2H-barium cobaltite
functional: PBE+U
density of states within about 0.2 eV of the Fermi energy: 0.315 states/eV per atom
spin polarization around the Fermi energy: -97.43 %
largest atomic spin magnetic moment: 0.843 μB
experiment: ordered moment = 0.53 μB (hexagonal, chains of face-sharing CoO6 octahedra, for Co, neutron powder diffraction)